Computed values

Compound & Symmetry & Method & Remark & Result & measured \\
\hline
chalcopyrite ZnGeAs2 & I-42d & BEEF-vdW & - & second-order elastic constant C$_{33}$ 87.5 GPa; second-order elastic constant C$_{44}$ 46.7 GPa; second-order elastic constant C$_{66}$ 45.4 GPa & - \\
CaZn2N2 & P-3m1 & PBE & - & ΔH$_{f}$ -0.37 eV per atom & - \\
cubic Laves phase Zn$_{2}$Zr & - & revTPSS & - & v$_{L}$ 5.30 km/s; speed of sound (shear) 3.04 km/s; T$_{D}$ 397 K & Debye temperature = 327 K (cubic Laves phase, MgCu2 type, polycrystal, calorimetric, at 0 K, zero field) \\
Pd$_{3}$Gd & Pm$\bar{3}$m & vdW-DF-cx & in its own antiferromagnetic order & net magnetization 0.00 μB per atom & saturation moment per atom = 1.75 μB (cubic AuCu3 type, 1.8 K, isothermal magnetisation) \\
α-IrLi$_{2}$O$_{3}$ & C2/m & HSEsol & - & mean atomic volume 8.8 Å³/atom & - \\
Ba$_{6}$SbB$_{3}$S$_{12}$ & P2$_{1}$/c & r2SCAN & - & mean atomic volume 26.0 Å³/atom & volume = 25.59 Å³/atom (293 K, diffraction) \\
OsCa$_{3}$LiO$_{6}$ & R$\bar{3}$c & revPBE & in its own antiferromagnetic order & net magnetization 0.00 μB per atom & - \\
α-Ta$_{5}$Si$_{3}$ & - & PBEsol & - & mean atomic volume 15.6 Å³/atom & volume = 15.76 Å³/atom (diffraction) \\